Calculated properties

Crystal  Symmetry  System  Functional  Remark  Result  lab value
V11Fe  Immm  -  SevenNet-l3i5 (machine-learned potential)  -  formation enthalpy -0.1 eV/atom  -
A15 Mo3Al  Pm-3n  In substituting for Al, 1 in 8  HSE06  -  energy of substitution 1.8 eV  -
β-zinc diphosphide  -  B at the Zn position (site 1 of 2), 1 out of 8  mTASK  doubtful: the k-mesh, or the interpolation on it, may be too coarse  total magnetization of the cell 0.333 μB; largest single-site spin moment (m_max) 0.037 μB  -
ScNi8Au3  R3m  point defect Sc_Au (q = 0) (next to 3 Au, 12 Ni and 1 Sc), 36-atom cell, chemical potentials of the pure elements  r2SCAN  doubtful: it includes the strain energy of another functional's geometry  formation enthalpy -2.4 eV  -
In3Ga2P4Sb(11-20)  R3m  slab thickness = 6.2 Å  r2SCAN  -  CBM depth below vacuum 4.6 eV  -
Cs2BiF6  P-3m1  -  r²SCAN+SOC  doubtful: the average over energy may be far from the value at the Fermi level itself, and can even change the other way  D(E) averaged from about 0.2 eV below to about 0.2 eV above E_F 0.572 states/eV per atom  -
Sr2P(001)  Fd-3m  slab thickness = 6.2 Å  PBEsol  -  D(E) averaged from about 0.2 eV below to about 0.2 eV above E_F 0.823 states/eV per atom  -
Pt2CuAl3  P-4m2  point defect Al_Pt (q = 0) (next to 6 Al and 2 Cu), 24-atom host supercell  r2SCAN  -  mean radial shift ⟨Δr⟩ of the defect's first neighbours (negative if inward) 0.053 angstrom; max. displacement of host atoms 0.196 angstrom  -
Mn5Si3-type Y5Si3  -  point defect Sr_Y (15-fold site), sublattice concentration 1/20  PBEsol  -  D(E) averaged from about 0.4 eV below to about 0.4 eV above E_F 0.688 states/eV per atom  -
ScTiSi(001)  P4/nmm  slab thickness = 14.3 Å  PBEsol  -  surface energy σ 1.1 J/m2  -
Li2O  Pnma  -  HSE06  -  theoretical smallest valence-to-conduction band gap at the same k-point 7.512 eV  -
BaPt2CuGa4  R-3m  neutral Pt-on-Ga antisite (10-fold site), 32-atom cell, from the pure elements  r2SCAN  -  formation enthalpy 0.0 eV  -
Sc5Sb4Se  Immm  (010) surface, 8.6 Å film  PET-OMat-S (machine-learned potential)  -  surface energy σ 0.5 J/m2  -
Nb8Au  I4/mmm  (100) surface, 14.5 Å film  optB88-vdW  -  D(E) averaged from about 0.2 eV below to about 0.2 eV above E_F 1.129 states/eV per atom  -
MgCu2SiS2Se2  C2  point defect As_S, sublattice concentration 1/8  PBEsol  -  energy of substitution 1.9 eV  -
MgHf4N5  I4/m  -  HSE06  -  D(E) averaged from about 0.2 eV below to about 0.2 eV above E_F 0.175 states/eV per atom  -
SrMg3Cu8  P3m1  Zn substituting for Cu (next to 6 Cu, 3 Mg and 3 Sr), 1 in 24  PBEsol  -  D(E) averaged from about 0.4 eV below to about 0.4 eV above E_F 0.375 states/eV per atom  -
ordered TaW0.8Mo0.2(101)  P4/mmm  slab thickness = 12.6 Å  HSE06  -  workfunction 4.0 eV  -
Pb3SSe2(010)  P2_1/m  slab thickness = 8.5 Å  HSE06  -  CBM depth below vacuum 3.2 eV  -
delafossite ScCuO2  R-3m  point defect Rh_Sc, sublattice concentration 1/7  r2SCAN  -  energy of substitution 7.4 eV  -
MoPd6Al  P4/mmm  point defect W_Mo, sublattice concentration 1/4  r2SCAN  -  energy of substitution 0.0 eV  -
SrSnO3 (strontium stannate)  Imma  -  mBEEF  -  theoretical width of the largest electronic gap close to E_F 2.376 eV; theoretical highest occupied to lowest unoccupied eigenvalue gap 2.376 eV  SrSnO3 (Pnma): band gap 3.93 eV
Na4MgSiGeSe6  P1  -  HSE06  -  mean nearest-neighbour (NN) distance of germanium for a coordination number of 4 2.366 angstrom  -
La2Au  Pnma  (001) surface, 18.8 Å film  SG4  -  D(E) averaged from about 0.2 eV below to about 0.2 eV above E_F 1.139 states/eV per atom  -
Mg2SiTe4  I-42m  neutral Si-on-Te antisite, 56-atom cell, from the pure elements  MACE-MPA-0 (machine-learned potential)  -  formation enthalpy 2.4 eV  -
ordered SnS1.5Se0.5  -  point defect Sb_Se in a sheet, sublattice concentration 1/6  PBEsol  doubtful  ionisation energy 6.0 eV  -
HfZrN2O(100)  I4mm  slab thickness = 4.0 Å  PBEsol  -  surface energy σ 1.1 J/m2  -
rhombohedral potassium niobate  R3m  -  PBEsol  -  mean atomic volume 13 Å³/atom  KNbO3 (P4mm): volume 12.98 Å³/atom (diffraction)
Fe2As2SbP  C2/m  -  MS0  -  mean atomic volume 15 Å³/atom  -
Sn3PtS3Se5  P3m1  point defect Bi_Pt, sublattice concentration 1/4  DD-PBE0  doubtful  theoretical width of the largest electronic gap close to E_F 0.372 eV; total magnetization of the cell 0.500 μB; largest single-site spin moment (m_max) 0.056 μB  -
IrCuZnGa  -  (100) film, thickness ≈ 10 Å  r2SCAN  -  workfunction 4.5 eV  -
YHfIr2  P4/mmm  point defect Nb_Hf, sublattice concentration 1/8  r2SCAN  doubtful: two programs disagree under PBEsol  lattice parameter c 7.250 angstrom  -